Simulation summary

ilmenite NbLiO3 was studied in PET-OMat-S (machine-learned potential) (remark: without LO-TO splitting), where its top optical phonon equals 751 cm⁻¹. Experimentally, it has a highest zone-centre phonon of 738 cm⁻¹ (powder, Raman scattering).
ordered Sc0.5In0.5N (C2/m, No. 12) was studied in DFT (PBE), where its volume equals 12 Å³ per atom.